Calculated properties

SnSi5 (P3m1); revTPSS; volume 22.3 Å³/atom
hexagonal WSi$_{2}$ (#180), -2.4% biaxial strain in the (0001) plane; PET-OMat-S (machine-learned potential) (remark: without LO-TO splitting); highest optical phonon frequency at Γ 427 cm-1; vs experimental value: WSi2 (I4/mmm): highest zone-centre phonon = 450 cm⁻¹ (film, Raman scattering)
rhombohedral GaAl$_{3}$O$_{6}$ (#148); GGA-PBE; density 4.533 g/cm3; mean NN distance 1.881 Å; lattice parameter a 4.863 Å; cell parameter along the c axis 26.47 Å; average Ga-site bond length (6 nearest neighbors) 2.008 Å
cubic CeMg (#221); PET-OMat-S (machine-learned potential); volume 28.0 Å³/atom; vs experimental value: volume = 29.61 Å³/atom (diffraction)